Simulation summary

With DFT-PBE, we obtain for barium tantalum oxynitride [Pmma] a cell volume per atom of 14.1 Å³/atom.
In the lab, MnO (fcc, Fm-3m) shows a Curie-Weiss temperature of -610 K. Calculations on wurtzite manganese(II) oxide [P6_3mc] with r2SCAN linear response yield a Weiss constant θ from linear-response Jij of -1145 K.
With DFT (r2SCAN), we obtain for Na1 Ni1 O1 [I4/mmm] a current spin polarization P (maximized over direction) of 0.0 %, a maximum altermagnetic spin splitting of 0.00 eV, a mean altermagnetic band splitting of 0.000 eV and an energy of the lowest non-altermagnetic order relative to the lowest altermagnetic order of -136.0 meV per magnetic atom.
With r2SCAN+rVV10, we obtain for Mn4Ni9Ge3 [Pm-3m] a theoretical density of 8.57 g cm⁻³, an energy relative to the most stable decomposition products of 65 meV per atom, an atomization energy per atom of 4.63 eV/atom and a density of states at the Fermi energy of 0.87 per eV per atom.
Calculations on Ac2 Al1 Fe1 O6 [Fm-3m] with r2SCAN+U yield a maximum on-site magnetic moment of 3.99 μB, a net magnetization of 0.00 T and an E(lowest non-FM order) − E(FM) of -16 meV per magnetic atom.
With DFT-PBEsol, we obtain for Fe1 Ni4 Y1 [Cmmm] a cell volume per atom of 13.3 Å³/atom.
With r2SCAN+U+rVV10, we obtain for Br8 Cs3 H1 Mo2 [Cm] a magnetization M of 0.00 μ_B/atom.
With DFT-PBE, we obtain for Cu3 F6 O6 Sb4 [I23] a formation enthalpy of -1.42 eV/atom.
Experiment gives Be2SiO4 (R-3) a band gap of 8.5 eV (single crystal, 300 K, estimate from VUV reflection and luminescence excitation spectra) and a density of 3 g/cm³ (phenazite, 298 K). With hybrid DFT (HSE06), we obtain for phenacite (beryllium silicate) a calculated Eg (direct) of 7.97 eV, a theoretical density of 2.97 g cm⁻³ and an energy relative to the most stable decomposition products of -2 meV per atom.
With DFT (LDA), we obtain for KLaCu2Sb2 [Pnnm] a theoretical density of 6.29 g cm⁻³ and a density of states at the Fermi energy of 0.065 per eV per atom.
Calculations on SbI3Cl6 [Pmmn] with HSEsol yield a calculated energy gap of 2.22 eV.
As measured, CuBr (F-43m) has a density of 5.05 g/cm³. Calculations on copper(I) bromide-IV with r2SCAN+D4 yield a theoretical density of 5.51 g cm⁻³ and an energy relative to the most stable decomposition products of 55 meV per atom.
Calculations on Mn1 Pt1 Ti1 [Pnma] with DFT (r2SCAN) yield a calculated energy gap of 0.00 eV.
With DFT (r2SCAN), we obtain for B1 Ir6 Nb2 [Fm-3m] a theoretical density of 17.63 g cm⁻³, an energy relative to the most stable decomposition products of 97 meV per atom, an atomization energy per atom of 7.40 eV/atom and a density of states at the Fermi energy of 0.51 per eV per atom.
With DFT (r2SCAN), we obtain for GdCo2Ni4Si4 [Amm2] a magnetization M of 0.74 μ_B/atom.
With DFT (r2SCAN), we obtain for Fe3GaAs [P-6m2] a maximum on-site magnetic moment of 2.79 μB, a net magnetization of 1.24 T, a spin polarization ratio at the Fermi energy (absolute value) of 36 % and an E(lowest non-FM order) − E(FM) of 54 meV per magnetic atom.
With DFT (r2SCAN), we obtain for Cs3Au2N3 [C2/m] a cell volume per atom of 30.0 Å³/atom.
With DFT (r2SCAN), we obtain for dipotassium disulfide [P-62m] a cell volume per atom of 30.5 Å³/atom.
Calculations on chromium(II) fluoride [Cmce] with r2SCAN+U yield a magnetization M of 0.00 μ_B/atom.
With r2SCAN+U, we obtain for double perovskite La2CoRuO6 a formation enthalpy of -2.60 eV/atom.
Calculations on Au4 Sc1 Sn4 [P3m1] with DFT (r2SCAN) yield a cell volume per atom of 22.9 Å³/atom.
With DFT-PBE, we obtain for Ba1 Li2 Si2 [I4/mmm] a magnetization M of 0.00 μ_B/atom.
Measurements on AlN (P63mc) find a formation enthalpy of -75.6 kcal/mol (hexagonal, 298 K). Calculations on wurtzite AlN [P63mc] with HSEsol yield a formation enthalpy of -1.60 eV/atom.
With DFT (r2SCAN), we obtain for LiZrAs2 [P4/nmm] a cell volume per atom of 17.7 Å³/atom.